Calculated properties

compound & space group & method & remark & volume [Å3/atom] & observed \\
\hline
InAl$_{2}$GaP$_{2}$Sb$_{2}$ & P1 & PET-OMAD-S (machine-learned potential) & - & 25.4 & - \\
α-CaAlF$_{5}$ & C2/c & HSE & - & 13.3 & volume = 13.09 Å³/atom (diffraction) \\
K$_{2}$S$_{2}$O$_{5}$ & P2$_{1}$/m & r²SCAN & - & 17.6 & volume = 17.50 Å³/atom (diffraction) \\
Cs$_{3}$RbMg$_{4}$P$_{4}$ & I4mm & GGA-PBEsol & - & 27.8 & - \\
KRbAl2As2O & P-1 & r²SCAN & - & 23.4 & - \\
Ba$_{3}$As$_{2}$Sb & P$\bar{6}$2m & GGA-PBEsol & - & 37.4 & - \\
ScPd$_{4}$ZnIn$_{2}$ & Immm & MACE-MPA-0 (machine-learned potential) & doubtful: it relaxed to a cell whose proportions differ from the given one's by over 8% & 17.0 & - \\
ZrAuGa & Pnma & r2SCAN+D3(BJ) & - & 17.7 & - \\
LiBaSb & P4/nmm & GGA-PBEsol & - & 29.9 & LiBaSb (P63/mmc): volume = 31.22 Å³/atom (293 K, diffraction) \\
NbIr$_{8}$ & I4/mmm & GGA-PBEsol & - & 14.3 & - \\
TiZrCoSi$_{2}$ & F222 & HSE & - & 15.5 & - \\
Ag$_{2}$CdSiSeTe$_{3}$ & P1 & GGA-PBEsol & - & 29.1 & - \\
CsGeSbBr$_{6}$ & P312 & GGA-PBEsol & - & 40.0 & - \\
Ti3VO8 & Immm & GGA-PBEsol & - & 10.2 & - \\
ScFeSi & P4/nmm & r²SCAN & - & 15.4 & - \\
CsPSSe$_{2}$ & Immm & r²SCAN & - & 34.1 & - \\
Ge$_{2}$BiSb$_{3}$Te$_{8}$ & Pm & rev-vdW-DF2 & - & 31.5 & - \\
AcLaTl2Te2Se2 & P2/m & GGA-PBEsol & - & 34.9 & - \\
Ba$_{3}$NiRu$_{2}$Ir$_{3}$As$_{6}$ & F222 & PET-OMat-S (machine-learned potential) & - & 21.7 & - \\
SrLa$_{2}$SnO$_{6}$ & R3 & HSE & - & 15.8 & - \\
LiSrBi & P4/nmm & MS0 & - & 29.2 & - \\
ZrSnS$_{4}$ & Imma & r²SCAN & - & 23.9 & - \\
Y$_{4}$Ga$_{2}$O & I4/mmm & r²SCAN & - & 23.1 & - \\
HfZr$_{2}$SiC$_{4}$ & P3m1 & HSE & - & 14.7 & - \\
Co$_{2}$Ni$_{2}$PdSi$_{10}$ & Imm2 & GGA-PBEsol & - & 13.3 & - \\
LaCoNiGa$_{5}$ & Imm2 & r2SCAN+rVV10 & - & 16.6 & - \\
Be$_{6}$Mn$_{8}$Si$_{6}$O$_{24}$SeS & P23 & HISS & not the ground state & 12.4 & - \\
LiO & P-6m2 & HSE & - & 8.2 & LiO (P63/mmc): volume = 8.47 Å³/atom (diffraction) \\
Cs$_{2}$Ca$_{2}$H$_{2}$ClF$_{3}$ & Fmmm & GGA-PBEsol & - & 20.6 & - \\
Al2Ge2O7 & Fd-3m & MACE-MPA-0 (machine-learned potential) & - & 9.4 & Al2Ge2O7 (C2/c): volume = 11.39 Å³/atom (diffraction) \\
VMo$_{3}$Ga$_{2}$C$_{2}$ & P3m1 & GGA-PBEsol & - & 12.6 & - \\
HfZrIrNi & F-43m & SevenNet-l3i5 (machine-learned potential) & - & 17.2 & - \\